[HSE] fergusonite YNbO4, Ni at the Nb position (NiNb), 1 of 4 replaced: calculated max. energy gap near EF = 1.881 eV, calculated energy separation between the highest filled and lowest empty states = 0.756 eV, total spin moment ms of the cell = 1 μB, largest local magnetic moment (spin contribution) = 0.342 μB [experiment: undoped YNbO4 (C2/c): band gap 4.1 eV (powder, absorption edge and luminescence excitation)]
[SG4] Mg4TiSiO8 (space group C2/m), neutral O interstitial, 28-atom cell: calculated max. energy gap near EF = 3.019 eV, calculated energy separation between the highest filled and lowest empty states = 3.019 eV